First-principles data

At the PBEsol level, Ta1 Zn2 in Cmmm (+1.6% uniaxial strain along [001]) shows a density of states N(E) averaged over approximately E$_F$ ± 0.2 eV of 0.288 states/eV per atom, a strain energy of 1.387 meV/atom and a uniaxial stress (tension positive) of 1.964 GPa.
At the PBEsol level, Pb2ScNbO6 in P4/mmm shows an E$_f$ of -2.32 eV atom⁻¹.
At the PBEsol level, As2 O1 Sr4 in I4/mmm shows a volumetric mass density of 4.560 g/cc, a mean nearest-neighbour distance of 2.718 Å, a lattice parameter along the a axis of 4.817 Å, a cell length c of 16.20 Å and a mean distance between the strontium site and the 2 closest atoms of 2.680 Å. As measured, it has a = 4.831 Å.
At the PBE level, Al2 B1 N4 Y1 in Pm (on the lattice of ScAl2BN4) shows a theoretical E$_{gap}$ of 2.42 eV.
At the PBE level, ordered FeS$_{0.5}$Te$_{0.5}$ in P-6m2 shows a volume of 16.7 Å³ per atom.
According to LDA, zinc-blende niobium(III) nitride has an E$_f$ of -1.08 eV atom⁻¹. In experiments on NbN (hexagonal), the formation enthalpy is -56.8 kcal/mol.
According to GW (G0W0@PBE), I6 Pb1 Sn1 Tl2 in P4/mmm (on the lattice of Cs2SnPbI6) has a theoretical E$_{gap}$ of 1.00 eV.
At the r²SCAN level, ScYN2 in P3m1 shows an average electron effective mass of 0.66 m₀.
At the PBE level, aurous chloride in I4$_1$/amd shows a softest optical mode frequency at q = 0 (negative if unstable) of 18.56 cm^-1.
According to RPBE, VO2 in I41/amd (on the lattice of HfO2) has a net magnetization of 0.33 Bohr magnetons per atom.
According to PBEsol, Fe2 Ni1 in C2/m (+1% biaxial strain in the (001) plane) has a density of states N(E) averaged over approximately E$_F$ ± 0.2 eV of 0.945 states/eV per atom, a near-E$_F$ spin polarization of -15.45 %, a largest atomic spin magnetic moment of 2.503 μ_B, a strain energy of 1.318 meV/atom and a mean in-plane stress σ$_∥$ (positive = tensile) of 1.712 GPa.
According to PBEsol, RbBr in F-43m (remark: without LO-TO splitting) has a highest phonon wavenumber at q = 0 (without LO–TO splitting) of 93 cm^-1. Experimentally, RbBr (Fm-3m) has a highest zone-centre phonon of 88 cm⁻¹ (film, far-infrared transmission).
At the r²SCAN level, KNaAl2Te4 in I422 (+1.5% uniaxial strain along [001]) (remark: without LO-TO splitting) shows a highest phonon wavenumber at q = 0 (without LO–TO splitting) of 339 cm^-1.
According to GFN1-xTB (tight binding), Ti5WC3 in Cm has a bulk modulus K of 209 GPa.
At the SCAN level, iron monoxide in Fm-3m (started as R-3m) shows a net magnetization of 2.00 Bohr magnetons per atom.
According to PBEsol, WMoO5 in Amm2 (+2.4% biaxial strain in the (001) plane) has a volume of 13.6 Å³ per atom.
At the rev-vdW-DF2 level, ordered NiS$_{0.5}$Se$_{0.5}$ in P3m1 shows an E$_f$ of -0.30 eV atom⁻¹.
According to r²SCAN, ordered Si$_{0.5}$Sn$_{0.5}$ in I-4m2 (at 4 GPa) has a volumetric strain of -4.927 %.
At the rigid-ion Morse (force field) level, nickelous oxide in R-3m shows a volume of 9.2 Å³ per atom. Experiment gives NiO (Fm-3m) a volume of 9.12 Å³/atom (diffraction).
At the PET-MAD-S 1.6 (machine-learned potential) level, GeSi11 in Cm shows a modulus of rigidity (Hill average) of 54.71 GPa, a VRH Young's modulus of 135.3 GPa, a Poisson's ratio (Voigt–Reuss–Hill average) of 0.237, an estimated Vickers hardness (empirical correlation) of 8.261 GPa, a longitudinal acoustic velocity (polycrystalline average) of 7.822 km s⁻¹ and a shear sound speed (polycrystalline) of 4.593 km s⁻¹.
At the PBEsol level, 1T-rhodium ditelluride in P-3m1 (-2.4% biaxial strain in the (0001) plane) (remark: without LO-TO splitting) shows a highest phonon wavenumber at q = 0 (without LO–TO splitting) of 202 cm^-1.
At the PBE level, Mn1 S8 Ta4 in P6$_3$/mmc (+2.4% biaxial strain in the (0001) plane, other dimensions held) (remark: doubtful) shows a density of states N(E) averaged over approximately E$_F$ ± 0.4 eV of 0.362 states/eV per atom and a near-E$_F$ spin polarization of 18.98 %.
At the PBE level, Ag5 In1 Sn2 in Pmm2 (+0.8% biaxial strain in the (010) plane) shows a theoretical E$_{gap}$ of 0.00 eV.
According to PBE, ordered La$_5$Ge$_{1.5}$Si$_{1.5}$ in P-62m (on the lattice of Y10Ge3Si3) has a density of states N(E) averaged over approximately E$_F$ ± 0.4 eV of 0.912 states/eV per atom.
According to r²SCAN, Pd1 Pt1 Te2 in P-3m1 has a density of states N(E) averaged over approximately E$_F$ ± 0.2 eV of 0.494 states/eV per atom and a Fermi velocity averaged over the Fermi surface of 5.713 10⁵ m/s.
At the PET-OMat-S+D3(BJ) (machine-learned potential) level, Na3BiSe3 in P213 shows a volume of 24.2 Å³ per atom.
According to MACE-MPA-0 (machine-learned potential), As2 Ba1 Co1 Fe1 in I-4m2 has a C$_{44}$ of 40.67 GPa.
According to LDA, Co1 Ni1 Si4 in P4/mmm (at 1.5 GPa) (remark: without LO-TO splitting) has a highest phonon wavenumber at q = 0 (without LO–TO splitting) of 448 cm^-1.
At the PET-OMat-S (machine-learned potential) level, Al2 In1 N3 in Cmc2$_1$ (+1.5% uniaxial strain along [001]) shows a strain energy of 1.963 meV/atom and a uniaxial stress (tension positive) of 3.485 GPa.
According to PBE+D3(BJ), ordered BiSbS$_{1.5}$Se$_{1.5}$ in R3m has a lattice parameter along the a axis of 4.015 Å, a cell length c of 55.60 Å, a volumetric mass density of 6.383 g/cc, a mean nearest-neighbour distance of 2.786 Å, a shortest S–X distance (X in the first shell) of 2.686 Å and a maximum first-shell bond length around sulfur of 2.734 Å.
At the SevenNet-l3i5 (machine-learned potential) level, Al1 In5 N6 in Cm shows a softest optical mode frequency at q = 0 (negative if unstable) of 87.34 cm^-1.
At the PBEsol level, C1 Ge1 Si2 in P-4m2 (remark: without LO-TO splitting) shows a highest phonon wavenumber at q = 0 (without LO–TO splitting) of 622 cm^-1.